[PBEsol] NbV3Cu8 (space group C2/m, #12) (remark: doubtful: it relaxed to a cell whose proportions differ from the given one's by over 8%): cell volume per atom = 12.3 Å³ per atom
[PBEsol] Sr4Ni2AgAuAl8 (space group Cm, #8): cell volume per atom = 21.6 Å³ per atom
[HSE06+D3] ordered GaTe0.5Se0.5 (space group Pnma, #62): cell volume per atom = 28.2 Å³ per atom
[PET-OMat-S (machine-learned potential)] Ca4FeNi2C5 (space group C2/m, #12) (remark: not the ground state): cell volume per atom = 15.9 Å³ per atom
[PET-MAD-S 1.6 (machine-learned potential)] MgYPd (space group P-62m): cell volume per atom = 21.8 Å³ per atom
[HSE06] HfSi2C3 (space group Imm2, #44): cell volume per atom = 11.9 Å³ per atom
[revPBE0] RbNa2ReO4 (space group I-4, #82): cell volume per atom = 17.6 Å³ per atom
[rev-vdW-DF2] ScSb3Se4S2 (space group Pm): cell volume per atom = 25.7 Å³ per atom
[r²SCAN] ScHf2NiCu2Al3 (space group Amm2, #38): cell volume per atom = 16.0 Å³ per atom
[PBEsol] VNiGe (space group Pnma): cell volume per atom = 12.6 Å³ per atom
[PBEsol] Sc5S2 (space group C2/c, #15): cell volume per atom = 19.4 Å³ per atom
[PBEsol] ordered In0.5Ga0.5P (space group P3m1, #156): cell volume per atom = 22.7 Å³ per atom
[r²SCAN] BeMg2ZnS4 (space group C2): cell volume per atom = 19.5 Å³ per atom
[PBEsol] CdHg2Zn3Se6 (space group Pmm2): cell volume per atom = 25.4 Å³ per atom
[MS-PBEl] Ag4Pd2InSb (space group Immm, #71): cell volume per atom = 17.9 Å³ per atom
[PET-OMat-S (machine-learned potential)] InAgCu6Ni4Sn4 (space group C2/m, #12): cell volume per atom = 15.3 Å³ per atom
[PBEsol] ordered In0.5Ga0.5Bi (space group C2/m, #12): cell volume per atom = 27.2 Å³ per atom
[SevenNet-l3i5 (machine-learned potential)] Sr2AlO4 (space group I4/mmm, #139): cell volume per atom = 13.2 Å³ per atom
[HSE06] marcasite iron disulfide: cell volume per atom = 13.6 Å³ per atom [experiment: volume = 13.61 Å³/atom (diffraction)]
[SevenNet-0 (machine-learned potential)] Sr3SeTe2 (space group Immm, #71): cell volume per atom = 35.8 Å³ per atom
[r²SCAN+rVV10] CoCu2Al4 (space group C2/m, #12): cell volume per atom = 13.1 Å³ per atom
[HSE06] ordered Zn0.5Cd0.5SiAs2 (space group I-4, #82): cell volume per atom = 22.8 Å³ per atom
[HSE06] LiLuSTe (space group P3m1, #156): cell volume per atom = 25.6 Å³ per atom
[PET-OMat-S (machine-learned potential)] CaPd2Zn2 (space group I4/mmm, #139): cell volume per atom = 19.2 Å³ per atom